r2SCAN gives Sr7ClF13 (space group P3) (remark: without LO-TO splitting) a highest zone-center phonon of 383 cm⁻¹.
r2SCAN+D3 predicts that BaS2 (space group I4/mcm) has a calculated band gap of 1.78 eV. Experimentally, BaS2 (C2/c) has a band gap of 2.72 eV (nanostructure, diffuse reflectance).
r2SCAN predicts that B3AsP2 (space group R3m) has an electron effective mass of 0.35 electron masses.
r2SCAN gives TaWC (space group P3m1) a density of 15.93 g/cm³, an energy above competing phases of 98 meV/atom, a cohesive energy of 8.21 eV/atom and a states at Fermi level of 0.32 per eV per atom.